Computed values

When RuNi2Ga (Fm-3m) (at 4 GPa) is calculated with PBE, the net magnetic moment is 0.29 μB per atom.
We ran PBEsol on BeF2 (Fm-3m) (remark: doubtful: it includes the strain energy of another functional's geometry) and found that its energy relative to the P3121 structure is 836.1 meV/atom.
When layered perovskite Ta2SrLi2O7 (I4/mmm) (uniaxial strain ε = -1.5% along [001]) is calculated with PBEsol, the theoretical band gap is 2.09 eV. In experiments on unstrained Ta2SrLi2O7 (I4/mmm), the band gap is 3.9 eV (powder, diffuse reflectance).
When GaInSc2O6 (P-3m1) ((0001)-plane biaxial strain: +1%) is calculated with PBEsol, the volume is 12.3 Å³ per atom.
We ran PBE on Cr3C2 (Pnma) and found that its lattice constant a is 5.480 Å, its lattice constant b is 2.788 Å, its lattice constant c is 11.46 Å, its density is 6.827 g/cm³ and its mean distance to the nearest neighbour is 2.010 Å. Experimentally, it has a = 5.533, b = 2.829, c = 11.472 Å (diffraction, on the paper's own axes) and a density of 6.68 g/cm³ (orthorhombic, theoretical density).
When NiFe2 (Fm-3m) is calculated with PET-OMat-S (machine-learned potential), the bulk modulus is 121 GPa. Measurements on NiFe2 (alloy, Fm-3m) find a bulk modulus of 101.6 GPa (298 K, adiabatic).
We ran PBEsol on AlPtMo3Nb3 (Pmm2) and found that its volume is 15.9 Å³ per atom.
When LiNbO2 (P63/mmc) (-1% biaxial strain in the (0001) plane) is calculated with GW (G0W0@PBE), the theoretical smallest direct gap is 2.504 eV.
We ran MACE-MPA-0 (machine-learned potential) on HfNbN2 (P4/mmm) and found that its formation energy is -1.39 eV per atom.
We ran RPBE on FeCoPtNi (Pmmm) and found that its density of states within about 0.2 eV of the Fermi level is 0.761 states/eV per atom, its mean Fermi velocity is 3.533 10⁵ m/s, its spin polarisation near the Fermi level is -57.30 % and its largest spin moment on one atom is 3.032 μB.
When AlTa (Cmmm) is calculated with PET-OMAD-S (machine-learned potential) (remark: doubtful: it relaxed to a cell whose proportions differ from the given one's by over 8%), the formation energy is -0.23 eV per atom. When AlTa (phase not stated) is measured, the formation enthalpy is -0.416 eV/atom (298 K).
We ran HSE06@PBE on In2GeSiO7 (Cm) and found that its theoretical band gap is 4.24 eV.
We ran r2SCAN on Au (I4/mmm) and found that its density of states within about 0.4 eV of the Fermi level is 0.285 states/eV per atom, its shear modulus (Hill average) is 20.22 GPa, its Young's modulus (Hill average) is 58.13 GPa, its elastic constant C11 is 177.9 GPa, its elastic constant C12 is 133.3 GPa and its elastic constant C13 is 149.1 GPa. As measured, Au (Fm-3m) has a shear modulus of 27.5 GPa. As measured, Au (fcc, Fm-3m) has a Young's modulus of 79 GPa (293 K, annealed).
When Se (P3121) is calculated with r2SCAN+rVV10, the volume is 26.9 Å³ per atom. As measured, it has a volume of 26.10 Å³/atom (diffraction).
When TaO2F (P42/mmc) ((100)-plane biaxial strain: -1.6%) is calculated with PET-MAD-S 1.6 (machine-learned potential), the volume is 14.5 Å³ per atom.
When a two-dimensional crystal of ZnH2O2 is calculated with PBEsol, the ionization potential is 3.76 eV.
We ran r2SCAN on InGa5N6 (P3m1) ((0001)-plane biaxial strain: +0.5%) and found that its hole mass (harmonic mean over directions) is 0.600 m_e, its energy relative to the unstrained cell is 0.704 meV/atom and its mean in-plane stress, positive in tension is 1.904 GPa.
When fcc Ti ((110)-plane biaxial strain: +1.5%) is calculated with PBE, the density is 4.508 g/cm³, the mean distance to the nearest neighbour is 2.867 Å, the shortest distance from Ti to its first shell of neighbours is 2.867 Å, the longest distance from Ti to its first shell of neighbours is 2.949 Å and the strain normal to the (110) plane is -1.304 %. When unstrained Ti (P63/mmc) is measured, the density is 4.5 g/cm³ (wire).
When TlNi2Se2 (I4/mmm) is calculated with revTPSS, the density of states within about 0.2 eV of the Fermi level is 0.927 states/eV per atom.
We ran LDA on GaIn4P5 (Cm) ((010)-plane biaxial strain: +1.5%) and found that its longest distance from In to its first shell of neighbours is 2.559 Å and its strain normal to the (010) plane is -0.978 %.
We ran PBE on AlNb2C MAX phase (P63/mmc) ((11-20)-plane biaxial strain: -2%) and found that its density of states within about 0.2 eV of the Fermi level is 0.380 states/eV per atom.
We ran SevenNet-l3i5 (machine-learned potential) on Co6MoNb (P-6m2) and found that its shear modulus (Hill average) is 55.78 GPa, its Young's modulus (Hill average) is 155.5 GPa, its elastic constant C11 is 307.9 GPa, its elastic constant C12 is 223.0 GPa, its elastic constant C13 is 183.0 GPa and its elastic constant C33 is 405.4 GPa.
When B4N3As (P-6m2) is calculated with PBE+D3(BJ) (remark: without LO-TO splitting), the highest zone-center phonon frequency is 1567 cm⁻¹.
When h-MgO (P63/mmc) is calculated with rSCAN, the formation energy is -3.00 eV per atom. In experiments on MgO (Fm-3m), the formation enthalpy is -603 kJ/mol, or -3.12 eV/atom (from combustion enthalpy of the element).
We ran PBEsol on ZnMgO2 (R-3m) (uniaxial strain ∥ [0001]: -2.25%, transverse dimensions constant) (remark: without LO-TO splitting) and found that its highest zone-center phonon frequency is 550 cm⁻¹.
We ran PBEsol on ZnHgMg2S4 (Cm) and found that its hole mass (harmonic mean over directions) is 0.612 m_e, its shear modulus (Hill average) is 19.51 GPa and its Young's modulus (Hill average) is 53.01 GPa.
We ran PBEsol on VN (Fm-3m) (on the lattice of NbN) and found that its density of states within about 0.2 eV of the Fermi level is 1.249 states/eV per atom, its spin polarisation near the Fermi level is 38.43 % and its largest spin moment on one atom is 0.615 μB.
When AgTaP2 (R-3m) (at 2.5 GPa) is calculated with PBEsol, the mean Fermi velocity is 4.015 10⁵ m/s.
When AgLiCl2 (R-3m) (uniaxial strain ∥ [0001]: -3%, transverse dimensions constant) is calculated with r2SCAN, the hole mass (harmonic mean over directions) is 1.041 m_e, the energy relative to the unstrained cell is 3.682 meV/atom and the uniaxial stress, positive in tension is -2.085 GPa.
We ran PBEsol on GeSi2N4 (Pm) (+1.12% [001]/[010] shear strain) and found that its energy relative to the unstrained cell is 0.372 meV/atom and its shear stress is 0.939 GPa.
We ran PBE on Pt2SSe3 (Pm) (remark: doubtful: it includes the strain energy of another functional's geometry) and found that its energy relative to the P21/m order is 2.701 meV/atom.
When zinc-blende GaSb (F-43m) (-1.5% uniaxial strain along [111]) is calculated with rev-vdW-DF2, the lowest optical phonon at the zone centre (negative if imaginary) is 209.8 cm⁻¹.